{"formula": "Si4P2S5", "sg": "P42/mcm, tetragonal", "xc": "DFT-HSE06", "heat of formation [eV/atom]": -0.56}
{"formula": "NiAs-type MnSe", "xc": "DFT-r2SCAN", "heat of formation [eV/atom]": -0.93, "observed": "MnSe (Fm-3m): formation enthalpy = -160 kJ/mol (powder, vapour decomposition)"}
{"formula": "Ti15ScO32", "sg": "Amm2, orthorhombic", "xc": "r²SCAN+U", "heat of formation [eV/atom]": -3.27}
{"formula": "Zr4NiGe", "sg": "I422", "xc": "DFT-PBEsol", "heat of formation [eV/atom]": -0.54}